compound & space group & observed & method & result \\
\hline
tetragonal CmTeCl & P4/nmm & - & r2SCAN+rVV10 shifted to the HSE06 gap & n(0) 2.93; high-frequency relative permittivity 8.58; real refractive index (589 nm) 3.49; static electronic birefringence 0.206; birefringence value (Δn) at λ = 589 nm 0.355; photon energy at which the direct absorption coefficient reaches 1 μm⁻¹ 1.24 eV \\
Cs2BiInBr6 & P21/c & - & r2SCAN+rVV10 shifted to the HSE06 gap & n(0) 2.28; high-frequency relative permittivity 5.18; real refractive index (589 nm) 2.72; static electronic birefringence 0.127; birefringence value (Δn) at λ = 589 nm 0.308; photon energy at which the direct absorption coefficient reaches 1 μm⁻¹ 1.56 eV \\
tetragonal Rb2VI2Cl4 & I4/mmm & - & r2SCAN+U+rVV10 shifted to the HSE06 gap & n(0) 2.13; high-frequency relative permittivity 4.55; real refractive index (589 nm) 1.83; static electronic birefringence 0.174; birefringence value (Δn) at λ = 589 nm 0.325; photon energy at which the direct absorption coefficient reaches 1 μm⁻¹ 1.56 eV \\
tetragonal NpTa4O12 & I4/mmm & - & r2SCAN shifted to the HSE06 gap & n(0) 2.08; high-frequency relative permittivity 4.32; real refractive index (589 nm) 2.13; static electronic birefringence 0.152; birefringence value (Δn) at λ = 589 nm 0.165; Abbe number V_d 30 \\
monoclinic Ag2CuP2O7 & C2/c & - & r2SCAN shifted to the HSE06 gap & n(0) 1.78; high-frequency relative permittivity 3.18; real refractive index (589 nm) 1.84; static electronic birefringence 0.032; birefringence value (Δn) at λ = 589 nm 0.040; Abbe number V_d 16 \\
3R-MoTe2 & - & MoTe2 (2H, P63/mmc): refractive index 4.84 (at 1550 nm, in the basal plane, spectroscopic ellipsometry), electronic permittivity 8.4 (along c, from reflectance at 1.6 um, at liquid-nitrogen temperature); MoTe2 (P63/mmc): size of the birefringence 1.54 (roughly, negative, for light of 1,550 nm, by spectroscopic ellipsometry, on exfoliated multilayer flakes) & r2SCAN+rVV10 shifted to the HSE06 gap & n(0) 3.87; high-frequency relative permittivity 15.0; real refractive index (589 nm) 4.75; static electronic birefringence 0.801; birefringence value (Δn) at λ = 589 nm 0.954; photon energy at which the direct absorption coefficient reaches 1 μm⁻¹ 1.48 eV \\
rhombohedral CdPaCl6 & R-3 & - & r2SCAN+rVV10 shifted to the HSE06 gap & n(0) 1.81; high-frequency relative permittivity 3.27; real refractive index (589 nm) 1.84; static electronic birefringence 0.002; birefringence value (Δn) at λ = 589 nm 0.002; Abbe number V_d 39 \\
Pb5S2Br6 & C2/m & - & r2SCAN+rVV10 shifted to the HSE06 gap & n(0) 2.45; high-frequency relative permittivity 6.01; real refractive index (589 nm) 2.63; static electronic birefringence 0.074; birefringence value (Δn) at λ = 589 nm 0.089; photon energy at which the direct absorption coefficient reaches 1 μm⁻¹ 2.83 eV \\
rhombohedral MgGe3Br8 & R-3m & - & r2SCAN+rVV10 shifted to the HSE06 gap & n(0) 2.29; high-frequency relative permittivity 5.23; real refractive index (589 nm) 2.42; static electronic birefringence 0.096; birefringence value (Δn) at λ = 589 nm 0.115; Abbe number V_d 13 \\
monoclinic Ni(C2H8N2)(C2O4) & C2/m & - & r2SCAN+rVV10 shifted to the HSE06 gap & n(0) 1.66; high-frequency relative permittivity 2.77; real refractive index (589 nm) 1.69; static electronic birefringence 0.212; birefringence value (Δn) at λ = 589 nm 0.229; Abbe number V_d 41 \\
tetragonal FeMoO4Cl & P4/nmm & - & r2SCAN+U shifted to the HSE06 gap & n(0) 2.04; high-frequency relative permittivity 4.15; real refractive index (589 nm) 2.13; static electronic birefringence 0.042; birefringence value (Δn) at λ = 589 nm 0.057; Abbe number V_d 14 \\
tetragonal KMnBr2Cl & P4/mmm & - & r2SCAN+U+rVV10 shifted to the HSE06 gap & n(0) 1.82; high-frequency relative permittivity 3.29; real refractive index (589 nm) 1.86; static electronic birefringence 0.037; birefringence value (Δn) at λ = 589 nm 0.044; Abbe number V_d 28 \\